First-principles data

formula & space group & case & theory & remark & result & lab value \\
\hline
CrZr2N & P63/mmc, hexagonal & - & r2SCAN & doubtful: it includes the strain energy of another functional's geometry & E_form -0.76 eV per atom & - \\
SnAgAl3 & Cm, monoclinic & - & SCAN & - & calculated electronic band gap 0.00 eV & - \\
AlInO3 & R32, rhombohedral & +2% biaxial (10-10) strain at constant perpendicular cell length & PBEsol & - & energy difference ΔE with respect to the unstrained lattice 10.21 meV atom⁻¹; average in-plane normal stress (+ tensile, − compressive) 8.024 GPa & - \\
FeBiSc2O6 & Cm, monoclinic & - & B3LYP & - & calculated electronic band gap 3.25 eV & - \\
Al3Ga5N8 & P3m1, trigonal & - & r2SCAN & - & mh* (harmonic average over directions) 0.809 m_e & - \\
wurtzite cuprous chloride & P63mc, hexagonal & - & MACE-MPA-0 (machine-learned potential) & - & E_form -0.48 eV per atom & CuCl (zincblende, F-43m): formation enthalpy = -134.7 kJ/mol (298 K) \\
GaYO3 & C2/m, monoclinic & - & MACE-MPA-0 (machine-learned potential) & - & structural energy difference relative to the Pnma form 121.7 meV atom⁻¹ & - \\
LuLi2 & Fd-3m, cubic & - & SevenNet-l3i5 (machine-learned potential) & - & E_form 0.10 eV per atom & - \\
thallium metal & Im-3m, cubic & - & vdW-DF-cx & - & Poisson's ratio (Voigt–Reuss–Hill average) 0.407; polycrystalline longitudinal sound velocity 1.959 km/s; transverse wave speed cT in a polycrystalline solid 0.776 km/s; Debye temperature (elastic) 85.62 K & Tl (P63/mmc): longitudinal speed of sound = 1630 m/s (293 K), transverse speed of sound = 480 m/s; Tl (hcp, P63/mmc): Poisson's ratio = 0.46; Tl (phase not stated): Debye temperature = 96 K (23 to 301 K, calorimetric, Debye fit to specific heat over the temperature range) \\
SnGeSTe & R3m, rhombohedral & - & r2SCAN & - & E_form -0.20 eV per atom & - \\
NbVS2Se2 & P3m1 & at 1.5 GPa & PBE+D3(BJ) & - & lattice parameter a 3.282 Å; c 11.83 Å; density ρ 5.506 g/cc; mean nearest-neighbour (NN) spacing 2.443 Å & - \\
γ-silver sulfide iodide & - & - & PBE+D3(BJ) & - & mh* (harmonic average over directions) 1.012 m_e & - \\
rock salt niobium mononitride & - & at 5 gigapascals & PBE & - & calculated electronic band gap 0.00 eV & NbN (Fm-3m) at ambient pressure: band gap = 0 eV (a metal, no gap) \\
CdHgZnTe3 & P3m1 & - & PET-OMAD-S (machine-learned potential) & - & C44 12.29 GPa; Poisson's ratio (Voigt–Reuss–Hill average) 0.350; polycrystalline longitudinal sound velocity 3.057 km/s; transverse wave speed cT in a polycrystalline solid 1.470 km/s; Debye temperature (elastic) 154.6 K & - \\
Mg2GeSiN4 & Pc, monoclinic & uniaxially strained by +2% along [100] & rSCAN & - & electron band mass 0.31 m_e & - \\
SnPb4Te5 & C2/m, monoclinic & +1% biaxial (100) strain at constant perpendicular cell length & PBEsol & doubtful & electron band mass 0.12 m_e & - \\
Ga2AlInAs3Sb & Pmm2 & -4.5% biaxial strain in the (010) plane & GFN1-xTB (tight binding) & - & energy difference ΔE with respect to the unstrained lattice 31.95 meV atom⁻¹; average in-plane normal stress (+ tensile, − compressive) -3.869 GPa & - \\
rock salt rubidium fluoride & Fm-3m, cubic & -1% (110) biaxial strain & RPBE+D3 & - & lowest optical phonon frequency at Γ (imaginary shown as negative) 136.4 1/cm & - \\
cubic PTO & - & starting from the Pm-3m structure & PBE & doubtful: it includes the strain energy of another functional's geometry & structural energy difference relative to the P4mm form 35.63 meV atom⁻¹ & - \\
HgPb2SeTe2 & P3m1, trigonal & - & PBEsol & - & mh* (harmonic average over directions) 0.175 m_e & - \\
Zr2Fe3Ga & P63/mmc & +1.6% biaxial strain in the (10-10) plane & PBEsol & - & magnetic moment per atom 0.60 μB per atom & - \\
Ga2InSbAs2 & P3m1, trigonal & - & PET-OMat-S (machine-learned potential) & - & lowest optical phonon frequency at Γ (imaginary shown as negative) 40.09 1/cm & - \\
Zn3CdS4 & P3m1, trigonal & - & PBEsol & - & Hill-averaged shear modulus GH 28.07 GPa; Young's modulus E in the Hill approximation 74.59 GPa; C11 109.2 GPa; C12 54.73 GPa; C13 46.90 GPa & - \\
BaPbHf2O6 & P4/mmm & - & PBE & doubtful & electron band mass 0.83 m_e & - \\